First-principles data

Compound, Space group, System, Method, Remark, Result, experimental value
Ta2CuAl, Pmmm, -, PW91, -, density of states within about 0.2 eV of the Fermi level 0.543 states/eV per atom, -
rhombohedral Hf3Ti2N5, No. 166, "ε_[0001] = +2%, uniaxial", DFT (PBE), -, lattice constant a 3.124 Å; lattice constant c 38.97 Å; density 10.61 g/cm³; mean distance to the nearest neighbour 2.212 Å; shortest distance from Ti to its first shell of neighbours 2.157 Å; longest distance from Ti to its first shell of neighbours 2.209 Å, -
trigonal Al3B3N5P, No. 156, -, rev-vdW-DF2, doubtful: the cell's symmetry or starting geometry may have kept it from a lower structure, lattice constant a 2.984 Å; lattice constant c 19.00 Å; density 2.429 g/cm³; mean distance to the nearest neighbour 1.728 Å, -
LaLu3S4, Pm-3m, -, SevenNet-0 (machine-learned potential), without LO-TO splitting, top optical phonon 295 cm⁻¹, -
cubic Mg4VN4, No. 215, -2.4% (001) biaxial strain, DFT (LDA), -, net moment 0.11 μB per atom, -
tetragonal PbBi2Te4, No. 119, -, DFT (PBE), -, volume 37.2 Å³ per atom, -
MnP-type tungsten phosphide, No. 62, "ε_biax = +2.25% in the (001) plane, all other strains zero", PET-OMAD-S (machine-learned potential), -, "energy relative to the unstrained cell 18.88 meV/atom; mean in-plane stress, positive in tension 8.954 GPa", -
monoclinic Na6ZnTl2, No. 12, -, PET-MAD-S 1.6 (machine-learned potential), doubtful, energy of formation -0.11 eV per atom, -
Cs2ZrF6, P-3m1, -, DFT (LDA), -, lattice constant a 6.204 Å; lattice constant c 4.767 Å; density 4.922 g/cm³; mean distance to the nearest neighbour 2.215 Å, "a = 6.41, c = 5.01 Å (K2GeF6 type)"
rutile germanium dioxide, No. 136, -, DFT (PBEsol), -, energy relative to the C2/c structure -126.4 meV/atom, -
InAl3As4, P-43m, +0.75% uniaxial strain along [001], PET-OMAD-S (machine-learned potential), -, "energy relative to the unstrained cell 0.257 meV/atom; uniaxial stress, positive in tension 0.445 GPa", -
Hg6Si2O7, C2/m, -, DFT (PBEsol), -, lattice constant a 11.84 Å; lattice constant b 7.592 Å; lattice constant c 6.029 Å; density 9.014 g/cm³; mean distance to the nearest neighbour 1.846 Å; β of the conventional cell 111.2 °, "a = 11.755, b = 7.678, c = 5.991 Å (single crystal, single-crystal X-ray diffraction, on the paper's own axes), density 9.4 g/cm³ (edgarbaileyite, directly measured)"